With HISS, we obtain for the (100) surface of Ti2PtNi2 (P4/mbm) (10.1 Å film) a density of states within about 0.2 eV of the Fermi level of 0.353 states/eV per atom.
With DFT-HSE06, we obtain for ordered GeS0.5Se0.5 (P21/c) an electron effective mass of 0.25 m_e.
With DFT-r2SCAN, we obtain for WN (I41md) a volume of 10.2 Å³/atom. Measurements on WN (P-6m2) find a volume of 10.23 Å³/atom (diffraction).
Calculations on the (010) surface plane of OsLi3O4 (C2/m) (4.3 Å slab) with DFT-HSE06 (remark: not the ground state) yield a work function of 4.51 eV.